Computed values

In2AlN3 (Immm) was studied in TASK, where its calculated band-gap energy equals 1.85 eV.

CoNiAl2 (P4/mmm) was studied in revTPSS, where its D(E) averaged from about 0.2 eV below to about 0.2 eV above EF equals 0.406 states/eV per atom, its avg. Fermi velocity vF equals 5.543 10⁵ m/s, its near-EF spin polarization equals 29.23 % and its highest spin moment of any atom equals 0.598 μ_B.

Within DFT-PBEsol, Sn2GeSi (Pmm2) is found to have a volume of 27.6 Å³ per atom.

Within DFT (LDA), CdZnTe2 (R-3m) is found to have a D(E) averaged from about 0.2 eV below to about 0.2 eV above EF of 0.469 states/eV per atom and an avg. Fermi velocity vF of 5.915 10⁵ m/s.

Within PBE+D3(BJ), LaAgSeTe (R3m) is found to have a volume of 27.5 Å³ per atom.

Within RPBE, IrAg (P-6m2) (same cell size and shape as CoAg) is found to have a magnetic moment of 0.00 Bohr magnetons per atom.

Within PET-OMAD-S+D3(BJ) (machine-learned potential), Mo4SSe5Te2 (Pm) (-2.25% uniaxial strain parallel to [010]) is found to have a volume of 19.1 Å³ per atom.

HfZr2V2N5 (R-3m) (ε_biax = +4.5% in the (11-20) plane) was studied in DFT-PBE, where its calculated band-gap energy equals 0.00 eV.

HgSnN2 (R3m) was studied in PET-MAD-S 1.6 (machine-learned potential), where its bulk elastic modulus equals 104 GPa.

TiCuAl (P3m1) was studied in MACE-MPA-0 (machine-learned potential), where its volume equals 15.1 Å³ per atom.

YSc4N5 (Immm) was studied in DFT-r2SCAN (remark: doubtful), where its CBM effective mass equals 0.23 m_0.

Within DFT-PBEsol, K3SbO4 (I-43m) is found to have a calculated band-gap energy of 2.68 eV.

Within PET-OMat-S (machine-learned potential), TaNbAsP (Imm2) (ε_biax = -3% in the (010) plane) is found to have a volume of 16.4 Å³ per atom.

Within DFT-PBE, IrCo2NiGe2 (P-4m2) (same cell size and shape as IrPd2NiGe2) is found to have a D(E) averaged from about 0.2 eV below to about 0.2 eV above EF of 1.152 states/eV per atom, a near-EF spin polarization of -77.49 % and a highest spin moment of any atom of 1.450 μ_B.

Within DFT-PBEsol, W3AlC2 (P63/mmc) is found to have a volume of 12.3 Å³ per atom.

In4TeSe2S (P3m1) was studied in r2SCAN+D3(BJ), where its calculated band-gap energy equals 0.76 eV.

Within DFT-PBE, Cu3Au-type TaIr3 is found to have a wavenumber of the lowest-lying optical phonon at the Brillouin zone centre (negative if imaginary) of 123.8 cm-1.

YScInN3 (Imm2) was studied in PET-OMat-S (machine-learned potential), where its bulk elastic modulus equals 161 GPa.

Within DFT-r2SCAN, magnesium manganese orthosilicate olivine is found to have a magnetic moment of 0.00 Bohr magnetons per atom.

Within DFT-PBEsol, magnesia (P63/mmc) (remark: without LO-TO splitting) is found to have a highest Γ-point phonon frequency of 671 cm-1. Experimentally, MgO (rocksalt, Fm-3m) has a highest zone-centre phonon of 396 cm⁻¹ (single crystal, 300 K, infrared spectroscopic ellipsometry).

Within rigid-ion Morse (force field), MgZnO2 (P3m1) (under an applied pressure of 5 GPa) is found to have a volume of 11.4 Å³ per atom.

MoSiC2 (P3m1) was studied in PET-MAD-S 1.6 (machine-learned potential), where its C44 equals 49.43 GPa.

NiAg (P-6m2) was studied in DFT-PBE, where its volume equals 14.4 Å³ per atom.

fluorite-type cobalt disilicide (Fm-3m) was studied in r2SCAN+rVV10, where its D(E) averaged from about 0.2 eV below to about 0.2 eV above EF equals 0.320 states/eV per atom and its avg. Fermi velocity vF equals 7.886 10⁵ m/s.